Calculated properties

compound; symmetry; measured; theory; volume [Å³ per atom]
rhombohedral TbRbSe2; R-3m, no. 166; volume 30.37 Å³/atom (153 K, diffraction); vdW-DF3-opt2; 30.1
CaZn2N2; P-3m1; -; PBEsol; 12.1
magnesite (MgCO3); R-3c, no. 167; volume 9.32 Å³/atom (diffraction); LAK; 9.3
tetragonal zircon VBiO4; I4_1/amd, no. 141; volume 14.63 Å³/atom (diffraction); r²SCAN; 14.3